DFT results

1. ordered Ga₁.₅Al₀.₅NAs in Cmm2: PBE+D3 N(E) within ~0.2 eV of E_F 0.133 states/eV per atom
2. Sn₃Ge₂Pb in Imm2: revTPSS N(E) within ~0.2 eV of E_F 0.113 states/eV per atom
3. Nb₃MoSe₈ in Pmm2, -3% isotropic strain within the (010) plane: rev-vdW-DF2 ⟨σ_∥⟩ (tension positive) -5.635 GPa
4. ReSTe in P-6m2: rev-vdW-DF2 ΔE_f -0.05 eV per atom
5. TaNbVN₃ in P3m1: PET-OMat-S (machine-learned potential) volume 10.3 Å³ per atom
6. TiSi in Cmmm, +1% biaxial strain in the (010) plane: r2SCAN meta-GGA (remark: without LO-TO splitting) highest optical phonon frequency at Γ 357 cm⁻¹
7. Rb₂Au₂Zr₂PN₃ in Fmm2: r²SCAN+rVV10 calculated minimum direct band gap 0.732 eV
8. ordered Ge₀.₂Si₀.₈ in R3m, +3% uniaxial deformation along [0001]: Tersoff (force field) volume 20.9 Å³ per atom
9. rock-salt CaSe in Fm-3m: GW (G₀W₀@PBE) calculated minimum direct band gap 4.593 eV; vs observed: smallest direct gap 4.9 eV (at an unstated temperature)
10. ordered Cd₀.₃₇₅Zn₀.₆₂₅S in P3m1: r²SCAN+D4 electron effective mass 0.21 m_e
11. TaAsF in P3m1: PBE+D3(BJ) (remark: doubtful) lattice parameter c 6.642 Å
12. MnCoNi₆ in P4/mmm, -1% uniaxial deformation along [110]: DFT (PBEsol) a-axis lattice constant 3.468 Å, lattice parameter c 7.043 Å, calculated density 9.138 g cm⁻³, average nearest-neighbor distance ⟨d_NN⟩ 2.440 Å, shortest Mn–X distance (X in the first shell) 2.440 Å, longest Mn–X distance (X = first-shell neighbor) 2.499 Å
13. Ga3Al2Sb4As in R3m: PET-OMAD-S (machine-learned potential) elastic stiffness constant C44 24.92 GPa
14. TiSi4C5 in P3m1: DFT (PBEsol) volume 10.8 Å³ per atom
15. InI in F-43m: PET-OMAD-S (machine-learned potential) volume 55.7 Å³ per atom; vs observed: InI (Cmcm): volume 37.20 Å³/atom (diffraction)
16. InGaAlP₃ in C222₁: DFT (PBEsol) ΔE_f -0.38 eV per atom
17. MnPSe₃ in C2: DFT-LDA calculated electronic band gap 0.15 eV; vs observed: MnPSe3 (R-3): band gap 2.5 eV
18. CoNiAl2 in P4/mmm, -1.2% biaxial strain in the (100) plane: PET-OMAD-S (machine-learned potential) volume 11.4 Å³ per atom
19. Hg₃Sb in Pmm2, using the Ag₃Sb cell parameters: DFT (PBEsol) bulk elastic modulus 151 GPa
20. AlGaZnO₄ in R3m: PBEsol+U volume 10.4 Å³ per atom
21. TiTaC₂ in P4/mmm, using the ZrTaC₂ cell parameters: DFT (PBEsol) frequency of the lowest Γ-point optical mode (negative values denote imaginary frequencies) 201.5 cm⁻¹
22. ordered MoS₁.₅Se₀.₅ in P3m1, -1% uniaxial deformation along [0001]: GLLB-SC (remark: doubtful) electron effective mass 0.58 m_e
23. ordered Cd₀.₅Zn₀.₅S in P3m1: GW (G₀W₀@PBE) calculated electronic band gap 2.27 eV
24. ordered PbTe₀.₅S₀.₅ in P-4m2: DFT (PBE) (remark: doubtful: the gap is so narrow that the bands may be inverted) harmonic average of the effective mass of holes over crystal directions 0.570 m_e